At the DFT-PBEsol level, CsH5P2O8 (P-1) (-1.5% biaxial strain in the (100) plane) shows an atomic volume of 12.0 Å³ per atom. As measured, unstrained CsH5P2O8 (P-1) has a volume of 12.22 Å³/atom (diffraction).
At the SevenNet-l3i5 (machine-learned potential) level, Mo3V2Nb4 (P-3m1) (+1% biaxial strain in the (0001) plane) shows an atomic volume of 16.5 Å³ per atom.
According to PET-OMAD-S (machine-learned potential), Cd2PCl (R3m) has an atomic volume of 27.3 Å³ per atom.
At the SevenNet-0 (machine-learned potential) level, GdAuOS (Cmme) shows an atomic volume of 18.2 Å³ per atom.
At the SevenNet-l3i5 (machine-learned potential) level, ordered InP0.375Sb0.625 (C222) shows an atomic volume of 25.6 Å³ per atom.
According to PET-MAD-S 1.6 (machine-learned potential), LaSO (Cmce) has an atomic volume of 19.4 Å³ per atom. In experiments on LaSO (Cmce), the volume is 19.43 Å³/atom (diffraction).
According to DFT-PBEsol, Pt4Mo (I4/m) (+2.4% biaxial strain in the (001) plane) has an atomic volume of 15.3 Å³ per atom.
At the DFT-PBEsol level, ZnO (P3m1) shows an atomic volume of 11.8 Å³ per atom. Experimentally, ZnO (P63mc) has a volume of 11.90 Å³/atom (298 K, diffraction).
According to DFT-r2SCAN, Sn3Sc2N4 (P-3m1) has an atomic volume of 14.7 Å³ per atom.
At the DFT-PBEsol level, rock-salt YN (Fm-3m) (-1.6% biaxial strain in the (110) plane) shows an atomic volume of 14.0 Å³ per atom. When unstrained YN (Fm-3m) is measured, the volume is 14.50 Å³/atom (diffraction).
According to DFT-HSE06, Al5P2AsSb2 (Imm2) (at 3 GPa) has an atomic volume of 23.3 Å³ per atom.
At the DFT-PBEsol level, Cu5AgNi2 (Pmm2) (-3% uniaxial strain along [100]) shows an atomic volume of 11.6 Å³ per atom.